crystal & space group & system & theory & remark & result & measured \\
\hline
tetragonal LiCoAsO₄ & I4̄2d & - & r2SCAN+U & - & magnetic moment 0.0 μB/atom & - \\
monoclinic Ti₃Nb₂Ni₉In₅ intermetallic & C2 & - & r2SCAN & - & magnetic moment 0.0 μB/atom & - \\
Cs2C12(C2O4) & P-1 & - & r2SCAN+rVV10 & - & volume 15 Å³/atom & - \\
orthorhombic K₂MgSn intermetallic & Cmcm & - & r2SCAN & - & volume 39 Å³/atom & - \\
monoclinic Be₃H₄F₂ & C2 & - & HSE06 & - & computed least direct gap 7.34 eV; density 1.13 g/cm³; energy above competing phases 48 meV/atom & - \\
rhombohedral SrPbO₃ (strontium lead oxide) & R3̄ & - & r2SCAN & - & formation energy -1.9 eV/atom & SrPbO3 (Pnma): formation enthalpy -949.4 kJ/mol (powder, 298.15 K, isoperibol solution calorimetry in 6M HCl) \\
rhombohedral SmThN₂ (samarium thorium nitride) & R3̄m & - & r2SCAN & - & density 10.15 g/cm³; energy above competing phases 1 meV/atom; states at Fermi level 0.28 per eV per atom & - \\
tetragonal DyBi₂O₄I & P4/mmm & - & PBE & 4f levels left out & computed band gap 1.3 eV & - \\
tetragonal Mn₂OSe & P4̄m2 & transition: Néel & r2SCAN linear response, mean field & - & mean-field Néel temperature by linear response 837 K & - \\
tetragonal ScMgPdCu intermetallic & P4/nmm & - & PBEsol & - & formation energy -0.5 eV/atom & - \\
KAgNi2F6 & Fm-3m & - & PBE & - & formation energy -1.8 eV/atom & - \\
orthorhombic TiMnSi (titanium manganese silicide) & Pnma & - & r2SCAN & - & formation energy -0.7 eV/atom & - \\
trigonal Ba₂MgF₆ (barium magnesium fluoride) & P3̄m1 & - & DD-r2SCANH with spin-orbit coupling & - & excess of the least direct gap over the band gap by DD-r2SCANH 0.30 eV & - \\
Ba2Pt3Si5 & Ibam & - & PBE & - & computed band gap 0.0 eV & - \\
rhombohedral Sr₄MgRe₂O₁₂ (strontium magnesium rhenium oxide) & R3̄m & - & HSE06 & - & computed least direct gap 3.26 eV & - \\
hexagonal W₂Fe₃Co intermetallic & P6₃/mmc & - & PBEsol & - & formation energy -0.1 eV/atom & - \\
monoclinic LiMg₂AgC₆ (lithium magnesium silver carbide) & Cm & - & HSE06 & - & computed least direct gap 3.71 eV & - \\
monoclinic Ta₃As₂O₁₀F & C2 & - & r2SCAN+rVV10 & - & bulk modulus 61 GPa & - \\
orthorhombic Ca₂MnGe₂ (calcium manganese germanide) & Cmcm & - & r2SCAN & - & computed band gap 0.0 eV & - \\
InOCl & Pmmn & - & rev-vdW-DF2 & - & density 4.64 g/cm³; energy above competing phases -5 meV/atom & density 4.64 g/cm³ \\
tetragonal Tl₂AlF₅ (thallium aluminum fluoride) & P4/mmm & - & r2SCAN+rVV10 & - & density 6.24 g/cm³; energy above competing phases 25 meV/atom; cohesive energy 4.54 eV/atom & - \\
cubic ZrMnRu₂ intermetallic & Fm3̄m & - & r2SCAN & - & density 9.32 g/cm³; cohesive energy 5.75 eV/atom; states at Fermi level 0.668 per eV per atom & - \\
triclinic GdYF₆ (gadolinium yttrium fluoride) & P1̄ & - & r2SCAN & the magnetic order is undecided & magnetic moment 0.9 μB/atom & - \\
monoclinic CsKMnSe₄ (cesium potassium manganese selenide) & Cc & - & r2SCAN & - & largest atomic moment 4.19 μB; magnetisation 0.00 T; lead of parallel spins over the best other order -37.7 meV per magnetic atom & - \\
Na2TeO4 & Imma & - & HSE06 & - & volume 13 Å³/atom & Na2TeO4 (Pbcn): volume 13.22 Å³/atom (diffraction) \\
triclinic Ca₂Ni₃F₁₂ (calcium nickel fluoride) & P1 & - & r2SCAN+U & - & formation energy -2.8 eV/atom & - \\
monoclinic NiMnSO₅ & C2/c & - & a learned potential, on a structure that the potential relaxed and DFT didn't & - & volume by a learned potential, on a structure that it relaxed and DFT didn't 11.36 Å³ per atom; formation energy by a learned potential, on a structure that it relaxed and DFT didn't -1.641 eV per atom; energy above rivals by a learned potential, on a structure that it relaxed and DFT didn't 90 meV per atom & - \\
hexagonal Sr₃Mn₄O₉ (strontium manganese oxide) & P6̄m2 & - & r2SCAN+U & - & magnetic moment 0.0 μB/atom & - \\
tetragonal EuGa₂H₈ (europium gallium hydride) & I4̄ & - & r2SCAN & - & formation energy -0.2 eV/atom & - \\
tetragonal Pu₃Ga₄Al₅ intermetallic & P4/mmm & - & r2SCAN & - & magnetic moment 0.0 μB/atom & - \\
orthorhombic LaTaO₄ & - & - & PBE & - & density 7.56 g/cm³; energy above competing phases 10 meV/atom; cohesive energy 7.37 eV/atom & - \\
trigonal TiV₃Al₂C₂ (titanium vanadium aluminum carbide) & P3m1 & - & r2SCAN & - & magnetic moment 0.0 μB/atom & - \\